Calculated properties

| Compound | Space group | System | Functional | Remark | Result | observed |
|---|---|---|---|---|---|---|
| monoclinic Al₃GaTeSe₂S | Pm | - | rVV10 | - | bulk modulus 29 GPa | - |
| Ag2CdVTe4 | I-42m | -1.5% uniaxial strain along [001] | HSE06 | - | net moment 0.13 μB per atom | - |
| FrRb2Ag3P2 | R-3m | - | r²SCAN | - | volume 29.9 Å³ per atom | - |
| cubic SrCaAl₄O₈ | F4̄3m | - | PBEsol | - | mean electron mass 0.35 electron masses | - |
| tetragonal CaCu₂SiS₄ | I4̄2m | - | SevenNet-0 (machine-learned potential) | - | lowest optical phonon at the zone centre (negative if imaginary) 65.39 cm⁻¹ | - |
| bcc elemental tantalum | - | - | r²SCAN | - | resistivity at 300 K 14.2 μΩ cm | resistivity 12.5 μΩ cm (bcc, 293 K) |
| Ca2BiSb2 | Immm | - | BEEF-vdW | without LO-TO splitting | top optical phonon 167 cm⁻¹ | - |
| monoclinic GeSnS₃Se | Pm | - | evGW@r2SCAN | - | computed smallest direct gap 1.725 eV | - |
| tetragonal Sc₂Y | I4/mmm | - | MACE-MPA-0 (machine-learned potential) | - | volume 27.2 Å³ per atom | - |
| NbRh3Al2 | P4/mmm | - | WC | - | computed band gap 0.00 eV | - |
| tetragonal Rb₂MnF₅Br | I4mm | - | PBEsol | - | volume 19.5 Å³ per atom | - |
| rhombohedral CsClF₆ | R3̄ | -0.8% (0001) biaxial strain | HSE06+BSE | - | binding energy of the lowest direct exciton 2.907 eV; energy of the lowest bright exciton 2.545 eV | - |
| orthorhombic Ba₄SbI₄Cl | Immm | - | r²SCAN | - | static permittivity 10.0 | - |
| rhombohedral Mg₂RhAl₃ | R3̄m | - | PBEsol+DMFT | - | largest lasting moment of a d shell in the paramagnet 0.034 μB; largest instantaneous moment of a d shell 1.049 μB; mass enhancement of the quasiparticles 1.021 | - |
| tetragonal silver indium ditelluride (AgInTe₂) | P4̄m2 | - | MS0 | - | volume 33.3 Å³ per atom | AgInTe2 (I-42d): volume 33.02 Å³/atom (diffraction) |
| tetragonal Li₇O₂I₃ | I4/mmm | - | PBEsol | - | density 3.946 g/cm³; mean distance to the nearest neighbour 2.197 Å; lattice constant a 4.080 Å; lattice constant c 23.33 Å; mean distance from the I site to its first shell of neighbours 2.983 Å | - |
| triclinic BaB₂SiSe₆ | P1 | - | PBEsol | - | static permittivity 12.0 | - |
| ZrGeO4 | I41/a | at 5 GPa | LDA | - | computed band gap 4.05 eV | - |
| tetragonal BaPdSi₃ | I4mm | - | r2SCAN+SOC | - | volume 20.0 Å³ per atom | - |
| tetragonal Ti₂Pt₂Ni₂InAl | P4̄m2 | - | r²SCAN | - | density of states within about 0.2 eV of the Fermi level 0.754 states/eV per atom | - |
| 3R-molybdenum(IV) selenide | - | uniaxially strained by +0.5% along [11̄00] | HSE06+D3 | - | volume 20.2 Å³ per atom | - |
| rhombohedral Ag₃TaSSe₃ | R3m | -2.25% (0001) biaxial strain | PBEsol | without LO-TO splitting | top optical phonon 380 cm⁻¹ | - |
| MoZrTa2Si2 | Fmm2 | - | LDA | - | energy of formation -0.56 eV per atom | - |
| monoclinic Mg₂SnHg₃Se₃Te₃ | Cm | - | HSE06 | - | energy of formation -0.59 eV per atom | - |